DFT results

formula  symmetry  method  remark  average volume per atom [Å³/atom]  experimental value
cotunnite-type SnCl2  Pnma  PET-MAD (a learned potential that was trained on r2SCAN), at its own relaxed structure and not DFT's  -  28  volume 26.49 Å³/atom (diffraction)
Cs2Hg3I8  Cm  hybrid DFT (HSE06)  it relaxed far from the starting structure  51  volume 45.23 Å³/atom (294 K, diffraction)